DFT results

compound & symmetry & case & experiment & functional & remark & result \\
\hline
AgAlS2 & Pna21 & +1.5% uniaxial strain along [001] & unstrained AgAlS2 (P3m1): volume 18.14 Å³/atom (diffraction) & HSE12s & - & volume 21.6 Å³/atom \\
AgSnBi & Cm & - & - & r²SCAN & - & density of states within about 0.2 eV of the Fermi level 0.267 states/eV per atom; mean Fermi velocity 5.906 10⁵ m/s \\
MgCu2GeTe4 & Amm2 & - & - & GGA-PBEsol & - & calculated band gap 0.00 eV \\
NiCo3Si8 & Cmmm & -1.6% biaxial strain in the (001) plane & - & TPSS & - & density of states within about 0.4 eV of the Fermi level 0.269 states/eV per atom \\
TiWNiSi$_3$ & Amm2 & - & - & GGA-PBEsol & - & density of states within about 0.2 eV of the Fermi level 0.509 states/eV per atom \\
V$_2$Nb$_7$ & C2/m & under an applied pressure of 2 GPa & - & r²SCAN+SOC & - & density of states within about 0.2 eV of the Fermi level 1.515 states/eV per atom \\
MnCoNi$_6$ & Pmm2 & +0.75% [001] uniaxial strain & - & GGA-PBEsol & - & density of states within about 0.2 eV of the Fermi level 1.196 states/eV per atom; spin polarisation near the Fermi level -54.56 %; largest spin moment on one atom 3.031 μB; energy relative to the unstrained cell 0.413 meV/atom; uniaxial stress, positive in tension 1.914 GPa \\
Ba$_2$MnSe$_4$ & Fmmm & -3% [100] uniaxial strain & - & GGA-PBEsol & not the ground state & volume 26.4 Å³/atom \\